Task: estimate the DFT-PBEsol result for Ti2VPtN (space group #123) (-1% biaxial strain in the (110) plane).
Answer: D(E) averaged from about 0.2 eV below to about 0.2 eV above EF 0.677 states/eV per atom, ΔE vs. the undeformed cell 3.776 meV/atom and average in-plane stress (σxx + σyy)/2 (tensile > 0) -4.550 GPa

Q: What does SevenNet-l3i5 (machine-learned potential) give for In3Ga4N4As3 (space group #160)?
A: The average volume per atom is 18.2 Å3/atom.

Task: estimate the PET-OMAD-S (machine-learned potential) result for Sc2Pd2Pb (space group #127) (-1.5% biaxial strain in the (110) plane).
Answer: average volume per atom 18.8 Å3/atom

Q: What does DFT-PBEsol give for Co2Pt (space group P-3m1)?
A: The net spin moment is 1.22 μB per atom.

Task: estimate the DFT (r2SCAN) result for MnO (space group #8) (at 6 GPa).
Answer: max. atomic spin moment ms 4.292 Bohr magnetons
Experimentally, MnO (Fm-3m) at ambient pressure has an ordered moment of 4.58 μB (for Mn).

Q: What does DFT (r2SCAN) give for B2 CoGa (space group Pm-3m) (-1.5% biaxial strain in the (111) plane)?
A: The D(E) averaged from about 0.2 eV below to about 0.2 eV above EF is 0.600 states/eV per atom, the mean Fermi velocity ⟨vF⟩ is 2.685 10⁵ m/s, the ΔE vs. the undeformed cell is 6.704 meV/atom and the average in-plane stress (σxx + σyy)/2 (tensile > 0) is -6.390 GPa.

Q: What does DFT (r2SCAN) give for Hf4TaC5 (space group #87)?
A: The a-axis length is 7.272 Å, the lattice constant c is 4.598 Å, the density is 13.04 g/cm^3 and the ⟨dNN⟩ is 2.278 Å.

Task: estimate the SevenNet-l3i5+D3(BJ) (machine-learned potential) result for BaSr2GaO4F (space group #140).
Answer: average volume per atom 15.3 Å3/atom

Task: estimate the DFT-PBEsol result for SrBa3Ti4O12 (space group #38).
Answer: computed electronic band gap 1.82 eV

Q: What does DFT-PBEsol give for Cu12Ga3Ge (space group #42) (+0.5% biaxial strain in the (100) plane)?
A: The D(E) averaged from about 0.4 eV below to about 0.4 eV above EF is 0.301 states/eV per atom, the ΔE vs. the undeformed cell is 0.465 meV/atom and the average in-plane stress (σxx + σyy)/2 (tensile > 0) is 1.352 GPa.

Task: estimate the DFT-PBEsol result for TaMn2In (space group #123) (spins ferromagnetic).
Answer: E_form 0.02 eV atom⁻¹

Q: What does PBEsol+DMFT give for SrTiH4 (space group R-3m) (at 6 GPa)?
A: The largest long-lived d-shell local moment in the paramagnetic state is 0.471 Bohr magnetons, the largest instantaneous d-shell moment m_inst is 1.740 Bohr magnetons and the quasi-particle mass in units of the bare band mass is 1.518.

Q: What does B3LYP give for SiO2 (space group #1) (+2% uniaxial strain along [100])?
A: The computed electronic band gap is 7.78 eV.
In the lab, unstrained SiO2 (phase not stated) shows a band gap of 9.0 eV (300 K).

Q: What does r2SCAN+rVV10 give for TiBiO3 (space group #221)?
A: The computed electronic band gap is 0.00 eV.

Task: estimate the hybrid DFT (HSE06) result for AlCoAg14 (space group #65).
Answer: net spin moment 0.13 μB per atom

Q: What does DFT-PBEsol give for MgZr3C (space group #221)?
A: The D(E) averaged from about 0.2 eV below to about 0.2 eV above EF is 0.549 states/eV per atom.

Task: estimate the hybrid DFT (HSE06) result for MnNi2In3 (space group #123) (at 1.5 GPa).
Answer: computed electronic band gap 0.00 eV

Task: estimate the HSEsol result for CuMnO2 (space group #2) (+2% biaxial strain in the (001) plane).
Answer: net spin moment 0.00 μB per atom

Q: What does SCAN+rVV10 give for Sn3Ge4S3Se4 (space group #160) (remark: doubtful: it includes the strain energy of another functional's geometry)?
A: The E_form is -0.27 eV atom⁻¹.

Q: What does HSEsol give for TiRhP (space group #62)?
A: The D(E) averaged from about 0.4 eV below to about 0.4 eV above EF is 0.195 states/eV per atom.

Q: What does GW (G₀W₀@r2SCAN) give for rock-salt YN (-0.8% biaxial strain in the (110) plane)?
A: The computed smallest direct gap is 1.182 eV.
In experiments on unstrained YN (Fm-3m), the smallest direct gap is 1.45 eV (powder, optical absorption edge).

Q: What does DFT (r2SCAN) give for K3Na2AuO2Te (space group #115)?
A: The computed smallest direct gap is 1.903 eV.

Task: estimate the DFT (LDA) result for HfSn4Se10 (space group #164) (-0.5% biaxial strain in the (0001) plane).
Answer: computed electronic band gap 0.42 eV

Q: What does MACE-MPA-0 (machine-learned potential) give for KP3O8 (space group C2/m)?
A: The E_form is -2.22 eV atom⁻¹.

Task: estimate the DFT (r2SCAN) result for BaSr3Pt4Te4 (space group #12) (-0.5% uniaxial strain along [010]).
Answer: ΔE vs. the undeformed cell 0.136 meV/atom and σ (uniaxial, tension positive) -0.346 GPa

Q: What does optB88-vdW give for Ca2Rh3Pt (space group #166) (at 5 GPa)?
A: The D(E) averaged from about 0.2 eV below to about 0.2 eV above EF is 0.777 states/eV per atom.

Task: estimate the rVV10 result for CH7N7O4 (space group #7) (+1.5% biaxial strain in the (001) plane) (remark: doubtful).
Answer: direction-averaged hole mass mh (harmonic mean) 4.655 mₑ

Task: estimate the DFT-PBEsol result for Co4Pd3 (space group #139).
Answer: net spin moment 1.13 μB per atom

Q: What does HISS give for Ta2CrCo (space group #123)?
A: The D(E) averaged from about 0.2 eV below to about 0.2 eV above EF is 0.456 states/eV per atom and the mean Fermi velocity ⟨vF⟩ is 4.540 10⁵ m/s.

Q: What does hybrid DFT (HSE06) give for Rb3CoH6 (space group #225) (at 3 GPa)?
A: The computed electronic band gap is 4.42 eV.

Q: What does HSE06+D3 give for GaBrI2 (space group P-1) (at 4 GPa)?
A: The average volume per atom is 31.3 Å3/atom.

Q: What does MS-B86bl give for Li2Ta2Se3S (space group #156)?
A: The conduction-band effective mass is 0.47 mₑ.